Calculated properties

At the DFT (PBEsol) level, Ag4Co (I4/m) shows a magnetization M of 0.33 μB/atom.
According to DFT (PBEsol), TaMo2AlB8 (P6/mmm) has an average volume per atom of 8.7 Å3/atom.
At the TASK level, Li3Au3HF5 (Cm) shows a theoretical E_gap of 1.60 eV.
At the PET-MAD-S 1.6 (machine-learned potential) level, K2WO2F4 (C2/m) shows a bulk modulus K of 33 GPa.
At the DFT (PBEsol) level, YMn2Hg (R3m) (remark: doubtful) shows an electronic density of states near the Fermi level (within about 0.2 eV) of 1.026 states/eV per atom, an average v_F of 1.851 10⁵ m/s, a spin polarisation of the electronic states near the Fermi level of -27.84 % and a max. atomic spin moment m_s of 2.560 μ_B.
According to hybrid DFT (HSE06), SiGe (P-6m2) has a theoretical E_gap of 0.94 eV. Experimentally, Si0.5Ge0.5 (alloy, amorphous) has an optical gap of 1.45 eV (film, hydrogenated a-Si,Ge:H, about 50 at.% Ge, glow discharge, Tauc plot).
At the PET-OMat-S (machine-learned potential) level, Mn3Ru (Pm-3m) shows a frequency of the lowest Γ-point optical mode (negative values denote imaginary frequencies) of 153.9 cm^-1.
According to rVV10, V2Se (P4/nmm) has a frequency of the lowest Γ-point optical mode (negative values denote imaginary frequencies) of 44.16 cm^-1.
At the SCAN level, alpha-NaFeO2-type SrHfN2 (+2% biaxial strain in the (0001) plane) shows a theoretical minimum direct energy gap of 1.185 eV.
According to hybrid DFT (HSE06), spinel MgAl2Se4 has a formation energy per atom of -1.10 eV/atom.
At the AM05 level, Mg3Pt2Au (P4/mmm) shows a formation energy per atom of -0.71 eV/atom.
At the mBEEF level, Mg2AuCu (P4/mmm) shows an average volume per atom of 16.1 Å3/atom.
According to vdW-DF-cx, ScAlN2 (R-3m) (at 2.5 GPa) has an average volume per atom of 9.8 Å3/atom.
At the DFT (PBEsol) level, LaYRhPd (Amm2) (remark: without LO-TO splitting) shows a top zone-centre optical mode of 161 cm^-1.
According to DFT (r2SCAN), Ni5Sb (Cmmm) has a frequency of the lowest Γ-point optical mode (negative values denote imaginary frequencies) of 139.8 cm^-1.
At the HISS level, Fe2CoPtNi2 (P4mm) (-0.8% biaxial strain in the (110) plane) (remark: doubtful: it relaxed to a cell whose proportions differ from the given one's by over 8%) shows an average volume per atom of 13.1 Å3/atom.
At the DFT (LDA) level, InGa3AsSb3 (R3m) (-3% biaxial strain in the (0001) plane) shows an average volume per atom of 26.7 Å3/atom.
At the hybrid DFT (HSE06) level, Sc3As2 (R-3m) (remark: without LO-TO splitting) shows a top zone-centre optical mode of 263 cm^-1.
At the DFT (PBEsol) level, Ba2SrCa (F-43m) shows an unscreened plasma energy averaged over polarisation directions of 1.740 eV, a ⟨ρλ⟩ (orientational average) of 40.52 10⁻¹⁶ Ω m² and an isotropic Poisson ratio (VRH) of 0.250.
According to DFT (PBEsol), AlB2N2P (I-4m2) has an average volume per atom of 9.3 Å3/atom.
At the DFT (PBEsol) level, Al5PAs3Sb (R3m) shows a CBM effective mass of 0.33 m_e.
According to rMS-RPBEl, SiO2 (Ibam) has an average volume per atom of 14.4 Å3/atom. In the lab, SiO2 (P3221) shows a volume of 12.55 Å³/atom (diffraction).
According to hybrid DFT (HSE06), In4AsPSb2 (I-4) (+2% uniaxial strain along [001]) has a theoretical minimum direct energy gap of 0.460 eV, a total energy per atom referenced to zero strain of 2.584 meV per atom and an axial stress under uniaxial loading (tensile positive) of 1.098 GPa.
According to hybrid DFT (HSE06), Ca2MgRu2 (Immm) has a theoretical E_gap of 0.00 eV.